At the PW91 level, the (11$\bar{2}$0) face of ZnScInO$_4$ (R3m) (film 5.1 angstroms in thickness) shows an electron affinity of 3.46 eV.
At the rev-vdW-DF2 level, a neutral antimony vacancy (V$_{Sb}$) in Ge$_2$SbGaTe$_5$ (P3m1) (36-atom host supercell) (remark: doubtful) shows a density of states within about 0.4 eV of the Fermi level of 0.420 states/eV per atom.
At the r²SCAN level, the (110) face of BiNa (P4/mmm) (film 9.6 angstroms in thickness) shows a work function of 3.02 eV.
According to PBEsol, the (001) face of body-centered tetragonal indium (film 4.3 angstroms in thickness) has a mean distance to the nearest neighbour of 3.193 Å and a distance between the film's outermost nuclei of 2.067 Å.
At the Stillinger-Weber (force field) level, ZnCd$_2$SeTe$_2$ (Imm2) shows a volume of 29.9 Å³ per atom.
At the PBEsol level, the (010) face of LiC (Immm) (film 7.2 angstroms in thickness) shows a surface energy of 0.95 J/m².
At the MACE-MPA-0 (machine-learned potential) level, ScGa3O6 (R3) shows a volume of 10.5 Å³ per atom.
At the PBEsol level, the (11$\bar{2}$0) face of Zn$_4$MgS$_5$ (R3m) (film 7.8 angstroms in thickness) shows an ionization potential of 6.19 eV.
At the PBEsol level, the (11$\bar{2}$0) face of AgAu (P$\bar{6}$m2) (film 10.1 angstroms in thickness) (remark: doubtful) shows a density of states within about 0.2 eV of the Fermi level of 0.261 states/eV per atom.
At the HSE06 level, the (010) face of In$_3$PAsSb (Imm2) (film 6.6 angstroms in thickness) shows an electron affinity of 4.26 eV.
According to PBEsol, the (010) surface of TiIrSi2 (P21/m) (6.0 Å film) has a mean distance to the nearest neighbour of 2.408 Å, a distance between the film's outermost nuclei of 4.332 Å and a shortest distance between two atoms of 2.264 Å.
At the PBE level, antimony at the molybdenum position (Sb$_{Mo}$) (site 2 of 2) in δ3-molybdenum mononitride (on 1 of 16 sublattice sites) shows a lattice constant a of 5.791 Å, a lattice constant c of 5.750 Å, a mean distance from the doped site to its 6 nearest neighbours of 2.382 Å and a change in volume per atom of 2.917 %.
Experimentally, HfO2 (P21/c) has a volume of 11.53 Å³/atom (diffraction). According to MACE-MPA-0+D3(BJ) (machine-learned potential), hafnium oxide (HfO$_2$) (P4$_2$/nmc) has a volume of 11.0 Å³ per atom.
According to rigid-ion Morse (force field), SnGe$_2$SiO$_8$ (Pmmm) has a bulk modulus of 269 GPa.
At the r²SCAN level, HgZn3Te3Se (Cm) shows a mean distance from Se to its 4 nearest neighbours of 2.569 Å and a mean distance from Te to its 4 nearest neighbours of 2.684 Å.
At the PBE level, Sn substituting for Ga (next to 4 P) in InGaPSb (P3m1) (12.5% Sn) (remark: doubtful: the moment doesn't fit the electron count, so bands are partly filled on this k-mesh) shows a net spin moment of the cell of 0.534 μB and a largest spin moment on one atom of 0.088 μB.
According to LAK, WNbS$_2$Te$_2$ (P$\bar{6}$m2) has a density of states within about 0.4 eV of the Fermi level of 0.507 states/eV per atom.
At the r²SCAN level, SnHfGe$_4$Si$_2$O$_{16}$ (Cm) shows a volume of 9.7 Å³ per atom.
According to HSE06@PBE, the (11-20) surface of NaNbO3 (R3c) (10.8 Å film) has an ionization potential of 7.71 eV.
According to PBE, HgMnSSe (P3m1) (remark: doubtful) has a density of states within about 0.2 eV of the Fermi level of 0.043 states/eV per atom and a spin polarisation near the Fermi level of 44.45 %.
According to LDA, the (11$\bar{2}$0) face of InGaSb$_2$ (P3m1) (film 6.6 angstroms in thickness) has a mean distance to the nearest neighbour of 2.653 Å, a distance between the film's outermost nuclei of 5.036 Å and a shortest distance between two atoms of 2.590 Å.
According to TPSS, an atomically thin sheet of BiSbSe$_2$Te (R3m) (1L) (remark: doubtful: it includes the strain energy of another functional's geometry) has an energy of formation of -0.26 eV per atom.
According to PBE, zinc at the aluminum position (Zn$_{Al}$) in AlCuSi$_2$N$_4$ (I$\bar{4}$) (on 1 of 4 sublattice sites) has a substitution energy of 2.97 eV.
According to WC, a neutral oxygen vacancy (V$_{O}$) in rhombohedral bismuth ferrite (30-atom host supercell) has a net spin moment of the cell of 0.008 μB and a largest spin moment on one atom of 3.709 μB.